| Crystal | Space group | System | Method | Remark | Result | measured |
|---|---|---|---|---|---|---|
| O2 Si1 | I4/mcm | - | PBE+D3(BJ) | - | calculated smallest direct gap 5.280 eV | O2 Si1 (P42/mnm): optical gap = 8.75 eV (single crystal, 290 K, optical absorption threshold) |
| Ba1 Ca1 O4 Ti1 | I4mm | -0.8% biaxial strain in the (100) plane | PBEsol | - | energy relative to the unstrained cell 1.462 meV/atom; mean in-plane stress, positive in tension -1.914 GPa | - |
| S1 Se1 Te2 Zn4 | P2/m | - | MACE-MPA-0 (machine-learned potential) | without LO-TO splitting | top optical phonon 184 cm⁻¹ | - |
| MnBi2Se2Te2 | R3m | +2% biaxial strain in the (0001) plane | MACE-MPA-0+D3(BJ) (machine-learned potential) | - | energy relative to the unstrained cell 4.668 meV/atom; mean in-plane stress, positive in tension 1.320 GPa | - |
| Cd1 Mg4 Te5 | R3m | - | MACE-MPA-0 (machine-learned potential) | - | volume 34.8 Å³ per atom | - |
| Co3 Ga3 Mn1 Pb1 | R3 | -1% biaxial strain in the (0001) plane | PW91 | - | largest spin moment on one atom 3.035 μB | - |
| Hg1 Mg1 O4 Zn2 | P3m1 | - | HSE06 | - | calculated band gap 0.93 eV | - |
| AuInI4 | C2/m | at 4 GPa | PBE+D3(BJ) | - | lattice constant a 12.92 Å; lattice constant b 4.083 Å; lattice constant c 6.998 Å; density 7.489 g/cm³; mean distance to the nearest neighbour 2.897 Å; shortest distance from I to its first shell of neighbours 2.885 Å | - |
| Hf1 N3 Ti1 V1 | P-3m1 | P-3m1 order with 33% unlike pairs | r2SCAN+rVV10 | - | calculated band gap 0.00 eV | - |
| In1 O7 Sc1 Si2 | C2 | at 6 GPa | optB88-vdW | - | calculated smallest direct gap 3.851 eV | - |
| Al1 B5 P6 | P-6m2 | - | HSE06 | - | calculated smallest direct gap 1.135 eV | - |
| face-centered cubic Au | - | - | r2SCAN | - | elastic constant C44 25.75 GPa | C44 = 40 GPa (single crystal) |
| Al2 As1 B2 N3 | Pmm2 | - | LDA | doubtful: it includes the strain energy of another functional's geometry | energy of formation -0.42 eV per atom | - |
| Nb2S5 | I4/mmm | - | GFN1-xTB (tight binding) | - | calculated band gap 0.00 eV | - |
| Au1 Ba2 F8 Ga1 | P4mm | - | rev-vdW-DF2 | - | density of states within about 0.4 eV of the Fermi level 0.140 states/eV per atom | - |
| rocksalt LiCl | - | +1% biaxial strain in the (111) plane | PBEsol | - | static permittivity 12.1 | unstrained LiCl (Fm-3m): static permittivity = 11.1 |
| Cl8 Cs4 Hg1 Zn1 | Pm | - | vdW-DF-cx | - | volume 33.3 Å³ per atom | - |
| S2 Se2 Ta1 V1 | - | sheet | PW91 | - | density of states within about 0.2 eV of the Fermi level 0.485 states/eV per atom; spin polarisation near the Fermi level 14.85 %; largest spin moment on one atom 0.939 μB | - |
| Br2 Cr2 O1 Te1 | Pmm2 | - | r2SCAN+rVV10 | - | net moment 1.09 μB per atom | - |
| CaI2 | Pnnm | - | HSE06@PBE | - | calculated band gap 4.63 eV | CaI2 (P-3m1): band gap = 6.0 eV |
| NaGaSeTe | P63mc | - | SevenNet-0 (machine-learned potential) | doubtful: it includes the strain energy of another functional's geometry | energy of formation -0.20 eV per atom | - |
| CuAu-ordered Ga2PAs | P-4m2 | -1% biaxial strain in the (001) plane | PBEsol | - | strain normal to the (001) plane 0.888 % | - |
| Ge5 N8 Si1 | R-3m | - | HSE06@PBE | - | calculated band gap 3.41 eV | - |
| Mg1 O6 Zn5 | Cm | +2.4% uniaxial strain along [001] | PBE | - | calculated smallest direct gap 1.031 eV | - |